compound & symmetry & system & method & remark & result & experiment \\
\hline
zincblende GaN & - & - & WC & - & calculated minimum vertical band gap 1.477 eV & band gap = 3.3 eV (zincblende, 0 K) \\
K2CoPtF6 & P4/mmm & - & WC & - & mean atomic volume 14.8 Å^3/atom & - \\
MoTaS2Se2 & P3m1 & on the lattice of MoReS2Se2 & PBE+D3(BJ) & - & electronic density of states near the Fermi level (within about 0.2 eV) 0.455 states/eV per atom & - \\
NbRh & Pmma & - & PBEsol & - & mean atomic volume 15.4 Å^3/atom & volume = 15.25 Å³/atom (diffraction) \\
NiAs-type AuSn & - & under an applied pressure of 4 GPa & LDA (VWN)+SOC & - & electronic density of states near the Fermi level (within about 0.2 eV) 0.311 states/eV per atom; average electron speed at the Fermi level 10.99 10⁵ m/s & - \\
ZrTaNb$_2$N$_4$ & Pmm2, #25 & -1.2% (001) biaxial strain & PBEsol & - & electronic density of states near the Fermi level (within about 0.2 eV) 0.313 states/eV per atom; strain energy E$_s$ 6.508 meV per atom; direction-averaged in-plane stress σ$_{ip}$ (positive for tension) -8.210 GPa & - \\
Ti$_3$Se$_2$O$_4$ & C2, #5 & -3% (001) biaxial strain & PBE0 & - & calculated minimum vertical band gap 3.132 eV & - \\
B$_6$P & R$\bar{3}$m, #166 & - & PBE+D3 & - & calculated E$_{gap}$ 2.45 eV & band gap = 3.3 eV (boron carbide type, 300 K, indirect, E perpendicular to c, optical absorption) \\
La$_2$Ru$_6$InSi$_3$ & Pmm2, #25 & -1.5% [001] uniaxial strain & PBEsol & - & strain averaged over the two transverse directions 0.508 % & - \\
IrRhAg$_6$ & P$\bar{6}$m2, #187 & - & PBEsol & - & mean atomic volume 15.9 Å^3/atom & - \\
ordered AlAs$_{0.25}$Sb$_{0.75}$ & Cmmm, #65 & - & r2SCAN & - & electronic density of states near the Fermi level (within about 0.2 eV) 0.426 states/eV per atom & - \\
Rb$_2$TaNbO$_6$ & Fm$\bar{3}$m, #225 & at the lattice parameters of K$_2$TaNbO$_6$ & PBEsol & - & electron effective mass m* 0.38 m0 & - \\
Pt3CoAl4 & R3 & - & PBEsol & - & calculated E$_{gap}$ 0.00 eV & - \\
Ge$_4$SSe$_2$Te & Pm, #6 & +1% [010] uniaxial strain & GLLB-SC & - & reciprocal of the direction-averaged inverse hole effective mass 0.750 m0 & - \\
CdSiMoO$_6$ & P312, #149 & +3.6% [1$\bar{1}$00] uniaxial strain & PBEsol & - & strain energy E$_s$ 8.248 meV per atom; uniaxial stress (tension positive) 6.688 GPa & - \\
Sr$_3$HfTi$_2$O$_9$ & P4/mmm, #123 & under an applied pressure of 2.5 GPa & MACE-MPA-0 (machine-learned potential) & - & mean atomic volume 12.8 Å^3/atom & - \\
Ni3Cu4 & C2/m & +1% uniaxial strain along [010] & MEAM (force field) & - & mean atomic volume 11.5 Å^3/atom & - \\
ordered KCl$_{0.75}$Br$_{0.25}$ & R$\bar{3}$m, #166 & ε$_{biax}$ = +3% in the (0001) plane, all other strains zero & r2SCAN & - & calculated E$_{gap}$ 5.10 eV & - \\
AlB2-type TiB$_2$ & P6/mmm, #191 & - & PBEsol & without LO-TO splitting & highest optical phonon frequency at Γ 903 cm⁻¹ & - \\
cubic perovskite RbMgF$_3$ & - & - & PBEsol & - & ν$_{VRH}$ 0.237; polycrystalline P-wave velocity 5.668 km/s; polycrystalline transverse sound velocity 3.328 km/s; elastic-constant Debye temperature T$_D$ 462.4 K & - \\
Pd$_6$GeSi$_2$ & P$\bar{6}$2m, #189 & +2% (0001) biaxial strain & PBE & - & electronic density of states near the Fermi level (within about 0.2 eV) 0.210 states/eV per atom & - \\
zincblende InP & F$\bar{4}$3m, #216 & - & GFN1-xTB (tight binding) & without LO-TO splitting & highest optical phonon frequency at Γ 332 cm⁻¹ & highest zone-centre phonon = 302 cm⁻¹ (zinc blende, confocal micro-Raman) \\
LiOs$_2$AgO$_6$ & R32, #155 & - & PET-OMat-S (machine-learned potential) & - & Hill shear modulus 70.98 GPa; Young's modulus (Voigt–Reuss–Hill average) 187.8 GPa; second-order elastic constant C$_{11}$ 289.2 GPa; second-order elastic constant C$_{12}$ 126.2 GPa; second-order elastic constant C$_{13}$ 137.6 GPa; second-order elastic constant C$_{33}$ 220.0 GPa & - \\
PdNiGaAg & Cm, #8 & - & SevenNet-l3i5 (machine-learned potential) & - & lowest zone-center optical phonon frequency (negative if imaginary) 54.45 cm⁻¹ & - \\
FeSi-type RuSi & P2$_1$3, #198 & +0.75% (001) biaxial strain & LDA & - & calculated E$_{gap}$ 0.17 eV & unstrained RuSi (P213): band gap = 0.26 eV (electrical transport) \\
ordered NiAs$_{0.5}$Sb$_{0.5}$ & P$\bar{6}$m2, #187 & under an applied pressure of 4 GPa & PBEsol+SOC & - & mean atomic volume 15.0 Å^3/atom & - \\
KBiHf$_2$O$_6$ & P4/mmm, #123 & - & LAK & doubtful & reciprocal of the direction-averaged inverse hole effective mass 1.734 m0 & - \\
In$_3$NPAs & P3m1, #156 & +4.5% (0001) biaxial strain & PBE & - & mean atomic volume 25.3 Å^3/atom & - \\
columbite TiO$_2$ & - & uniaxially strained by -3% along [010], zero transverse strain & LDA & - & calculated E$_{gap}$ 2.55 eV & TiO2 (Pbcn): optical gap = 3.18 eV (nanostructure, roughly, taken as an indirect gap, at an unstated temperature, by EELS and diffuse reflectance, on a nanocrystalline powder) \\
LuGe2 & Cmmm & -1% biaxial strain in the (100) plane & rev-vdW-DF2 & doubtful: the cell isn't fully relaxed & electronic density of states near the Fermi level (within about 0.2 eV) 0.361 states/eV per atom; strain energy E$_s$ 1.183 meV per atom; direction-averaged in-plane stress σ$_{ip}$ (positive for tension) -1.418 GPa & - \\
Pb4TeSeS2 & #42 & - & PBE & - & calculated E$_{gap}$ 0.00 eV & - \\
LuPb$_2$AsO$_6$ & P4/mmm, #123 & - & r2SCAN & - & mean atomic volume 13.5 Å^3/atom & - \\